Computed values

beta-Si3N4 [#176] by HSEsol → calculated smallest direct gap 5.904 eV [experimental value: Si3N4 (Fd-3m): band gap = 4.85 eV (powder, soft X-ray emission and absorption)]
δ′-NbN [#194], (10-10) surface, 5.2 Å film by DFT (PBE) → N(E) within ~0.2 eV of EF 0.784 states/eV per atom
InCsI2 [#164] by DFT (PBE) → me* 0.41 m_e
PtSeTe, freestanding sheet by DFT (r2SCAN) (remark: doubtful) → valence band maximum below the vacuum level 5.9 eV
InAlAsSb [Pmm2], neutral As-on-In antisite, 32-atom cell by HSE06@PBE → calculated maximum gap around the Fermi energy 0.505 eV, calculated energy gap between occupied and unoccupied states 0.505 eV
BeCd3Zn2S6 [P3m1], Bi substituting for Cd (site 1 of 3), 1 in 9 by DFT (PBEsol) (remark: doubtful: the moment doesn't fit the electron count, so bands are partly filled on this k-mesh) → net magnetic moment of the simulation cell (spin only) 0.876 μB, maximum spin magnetic moment on a single atom 0.198 μB
Ti2CaBaO6 [#8] by DFT (LDA) → volume per atom 12 Å³ per atom
GaAl [Pm], Ge substituting for Al (next to 8 Al and 4 Ga), 1 in 16 by DFT (PBEsol) (remark: doubtful) → N(E) within ~0.4 eV of EF 0.326 states/eV per atom
InAlPAs [P3m1] by PET-OMat-S+D3(BJ) (machine-learned potential) → incompressibility 67 GPa
Sn3GeO8 [#121] by rigid-ion Morse (force field) → highest Gamma-point phonon wavenumber of the calculated cell 857.7 1/cm
Rb3As [#194], S incorporated on the As sublattice (S_{As}), 1 in 6 by DFT (PBE) → ΔE_sub -1.3 eV
ScLiSn [F-43m], neutral Sc-on-Sn antisite, 24-atom cell by DFT (PBE) → N(E) within ~0.4 eV of EF 0.586 states/eV per atom
MgInAlO4 [R3m], (11-20) surface, 6.6 Å film by SevenNet-l3i5 (machine-learned potential) → specific surface energy 1.1 J m-2
Sc2In, (10-10) film, about 9 Å thick, with Hf for the outermost Sc by hybrid DFT (HSE06) → calculated band-gap energy 0.0 eV
NiRuSi4 [#123] by DFT (PBE) (remark: without LO-TO splitting) → ω_max(Γ) 377 1/cm
Co3Mn3Ge2 [#38] by PET-OMat-S (machine-learned potential) → formation energy -0.1 eV atom⁻¹
ZrTiTe3Se, sheet by r2SCAN+SOC (remark: doubtful: it includes the strain energy of another functional's geometry) → formation energy -1.0 eV atom⁻¹
Al6Cu2NiCo [#156], (11-20) surface, 8.1 Å film by DFT (PBEsol) → workfunction 4.7 eV
Ga [Cmce], (001) surface, 9.3 Å film by DFT (PBE) → workfunction 4.1 eV [experimental value: Ga (Cmce): work function = 4.32 eV (polycrystal, photoelectric effect)]
InTi2N3 [#164], (10-10) surface, 8.0 Å film by DFT (PBEsol) → workfunction 3.8 eV
HfSSe [#156], freestanding sheet, 1 layer by rVV10 → valence band maximum below the vacuum level 5.8 eV
Au4NiFe3 [#10] by DFT (PBEsol) → net magnetization 1.1 μB/atom
La2O3 [C2/m], Ba substituting for La, under -4.5% of biaxial strain in the (11-20) plane, 16.7% Ba by DFT (PBEsol) → net magnetic moment of the simulation cell (spin only) 1 μB, maximum spin magnetic moment on a single atom 0.481 μB
AlAs by DFT (r2SCAN) → G_VRH 45.21 GPa, Young's modulus E in the Hill approximation 113.3 GPa, elastic constant C11 117.6 GPa, elastic constant C12 56.13 GPa, elastic constant C44 58.54 GPa, Voigt-Reuss-Hill Poisson ratio ν_VRH 0.254 [experimental value: shear modulus = 42.4 GPa, Young's modulus = 116 GPa, C11 = 120.2 GPa, C12 = 57.2 GPa (zinc blende, 300 K), C44 = 59.5 GPa (zinc blende, 300 K), Poisson's ratio = 0.26 (zincblende)]
HfSeTe [#156] by PBE+D3(BJ) → lattice parameter a 3.792 Å, unit-cell edge length c 6.362 Å, crystal density 8.070 g cm⁻³, mean nearest-neighbour distance 2.735 Å, mean layer spacing 6.362 Å
NiCo2Si6 [#164], (10-10) surface, 6.6 Å film by DFT (r2SCAN) → calculated band-gap energy 0.0 eV
GaSc2N3 [#36] by AM05 → volume per atom 12 Å³ per atom
HgCdTe2 [#156] by Stillinger-Weber (force field) → volume per atom 34 Å³ per atom
2H-MoTe2 by HSE06@PBE → calculated maximum gap around the Fermi energy 1.095 eV, calculated energy gap between occupied and unoccupied states 1.095 eV [experimental value: band gap = 0.88 eV (2H, 300 K, infrared measurement at ambient conditions)]
WNbS3Se [#156] by DFT (LDA) (remark: doubtful) → N(E) within ~0.4 eV of EF 0.379 states/eV per atom
Cu2BaPAs [#107], (100) surface, 4.1 Å film by WC → calculated band-gap energy 0.0 eV
PtRhCo4Ni2Al8 [I4/mmm] by LDA (VWN) → N(E) within ~0.4 eV of EF 0.530 states/eV per atom, electron spin polarization in an energy window around EF 5.66 %, maximum spin magnetic moment on a single atom 0.378 μB